Calculated properties

Q: What does r²SCAN+rVV10 give for the (11-1) Ag2HgSnTe3S surface (space group #8) (Te-terminated, with Sn beneath, from the bulk band edges)?
A: The electron affinity is 4.92 eV.

Task: estimate the r²SCAN+U result for the (100) Fe(SeO3)F surface (space group #14) (O-terminated, with FeO beneath).
Answer: calculated gap at face 2.51 eV

Task: estimate the HSE06 result for the (11-1) ordered MgSnAs0.5P1.5 surface (space group #5) (MgSnP2-terminated, with MgSnAsP beneath, from the bulk band edges).
Answer: electron affinity 3.90 eV

Task: estimate the r²SCAN result for SrY2O4 (space group Pnma).
Answer: calculated band gap 4.29 eV
Measurements on it find a band gap of 6.1 eV (vacuum-ultraviolet reflectance).

Q: What does r²SCAN with HSE06 band edges give for a N vacancy defect in c-boron nitride (remark: further charges may be stable)?
A: The transition level above valence band (+3/+2) is 0.50 eV, the transition level below conduction band (+3/+2) is 5.29 eV, the transition level above valence band (+2/+1) is 0.77 eV, the transition level below conduction band (+2/+1) is 5.02 eV, the transition level above valence band (+1/-3) is 4.56 eV and the transition level below conduction band (+1/-3) is 1.23 eV.

Task: estimate the r²SCAN with HSE06 band edges result for N on O's site in CaGeO3 (space group I41/a) (site 16f at 0.14 0.47 0.56) (remark: further charges may be stable).
Answer: transition level above valence band (0/-1) 2.25 eV and transition level below conduction band (0/-1) 2.32 eV

Q: What does r²SCAN give for the (010) surface of Mg2TaN3 (space group Cmc21) (ending in Mg2TaN3 over Mg2TaN3)?
A: The filled surface states above valence top is 0.32 eV, the empty surface states below conduction bottom is 1.86 eV and the tensile surface stress averaged over directions is -0.1 N/m.

Q: What does HSE06 give for the (11-1) Cu2ZnSnSeS3 surface (space group #1) (Cu-terminated, with SnS2 beneath, from the bulk band edges)?
A: The electron affinity is 4.47 eV.

Task: estimate the r²SCAN with HSE06 band edges result for a Zr-on-Sc substitution in B-type scandium sesquioxide (space group #12) (4i Wyckoff site with reduced coordinates (0.14, 0, 0.49)) (remark: further charges may be stable).
Answer: transition level below conduction band (+1/0) 0.67 eV

Task: estimate the RPA+ on HSE06's orbitals result for interstitial Br diffusion in aluminium arsenide (zinc-blende, charge state +1) (remark: not checked against measurements).
Answer: migration barrier (in all three dimensions) 1.24 eV

Q: What does HSE06 give for a Zr-on-Er substitution in ErCuS2 (space group #62) (remark: further charges may be stable; 4f levels left out)?
A: The transition level above valence band (+1/0) is 1.81 eV, the transition level below conduction band (+1/0) is 0.85 eV, the transition level above valence band (0/-1) is 2.51 eV and the transition level below conduction band (0/-1) is 0.15 eV.

Q: What does HSE06 give for Si on C's site next to a vacancy of C in 4H-SiC (space group P63mc) (remark: Si_C–v_C(-2) can rearrange into a lower defect; Si_C–v_C can rearrange into a lower defect)?
A: The transition level above valence band (-1/-2) is 3.07 eV and the transition level below conduction band (-1/-2) is 0.07 eV.

Task: estimate the r²SCAN+rVV10 result for the (10-1) BaCaGeS4 surface (space group #11) (Ca-terminated, with 3 S beneath).
Answer: calculated gap at face 2.81 eV

Task: estimate the r²SCAN with HSE06 band edges result for Al vacancy in SrAl2S4 (space group Fddd) (site 32h at 0.08 0.3 0.25, in the growth that favours it most) (remark: further charges may be stable).
Answer: formation energy with Fermi level at valence band top (charge +3) -0.35 eV, formation energy with Fermi level at valence band top (charge +2) -0.03 eV, formation energy with Fermi level at valence band top (charge +1) 0.80 eV, formation energy with Fermi level at valence band top (charge -1) 4.59 eV, formation energy with Fermi level at valence band top (charge -2) 6.74 eV and formation energy with Fermi level at valence band top (charge -3) 9.71 eV

Q: What does r²SCAN+rVV10 give for ordered NiPSe1.5S1.5 (space group #1)?
A: The exfoliation energy is 17.8 meV/Å², the exfoliation energy is 55 meV/atom, the layer step in vacuum level is 0.12 eV and the layer thickness between outermost nuclei is 3.27 Å.

Task: estimate the r²SCAN result for the (101) Sr2CuGaO3S surface (space group #129) (O-terminated, with Ga beneath, from the bulk band edges).
Answer: ionization energy 3.94 eV